| Compound | Symmetry | Case | Method | Result | measured |
|---|---|---|---|---|---|
| tau-MnAl | P4/mmm | - | r2SCAN+SOC | net magnetization 1.4 μ_B/atom | - |
| full-Heusler Ba2AuSb | - | - | r²SCAN | calculated energy gap 0.9 eV | - |
| tetragonal magnesium sulfate (MgSO4) | I-4 | [001] axis strained uniaxially by +0.5% | OFR2 | strain-induced change in total energy -0.046 meV atom⁻¹; uniaxial normal stress (compression negative) 0.110 GPa | - |
| rhombohedral bismuth ferrite | R3c | under biaxial strain of -1% in the (0001) plane | PBEsol0 | calculated Eg^dir 4.357 eV; largest local magnetic moment (spin contribution) 4.033 Bohr magnetons; strain-induced change in total energy 2.681 meV atom⁻¹; mean in-plane normal stress in the tension-positive convention -3.565 GPa | BiFeO3 (R3c): ordered moment 3.9 μB (for Fe, give or take 0.2, including the spin that spreads onto neighbouring oxygen, at 5 K, by inelastic neutron scattering, on a single crystal) |
| La2RuC | Immm | - | r²SCAN | E_form -0.3 eV per atom | - |
| orthorhombic MoSnPb | Ima2 | - | r²SCAN | volumetric mass density 10.73 g/cm3; average nearest-neighbor distance 2.865 Å; lattice constant a 5.465 Å; b lattice parameter 6.915 Å; c-axis length 6.908 Å; average nearest-neighbor distance around Sn (CN = 15) 3.338 Å | - |
| CsRbTeF6 | P3 | -0.5% biaxial strain in the (0001) plane | r²SCAN | wavenumber of the lowest-lying optical phonon at the Brillouin zone centre (negative if imaginary) 44.33 cm⁻¹; mean electronic dielectric constant ε∞ 2.367; long-wavelength index of refraction (isotropic average) 1.538; birefringence Δn (ne − no) -0.053 | - |
| Li2BaCaBi2 | P-3m1 | - | PBEsol | wavenumber of the lowest-lying optical phonon at the Brillouin zone centre (negative if imaginary) 61.38 cm⁻¹; average lattice thermal conductivity at 300 K 2.227 W m⁻¹ K⁻¹; in-plane (⊥ c) lattice thermal conductivity at 300 K 2.490 W m⁻¹ K⁻¹; lattice thermal conductivity κL along c at 300 K 1.701 W m⁻¹ K⁻¹; κl,avg (300 K, no isotope scattering) 2.240 W m⁻¹ K⁻¹ | - |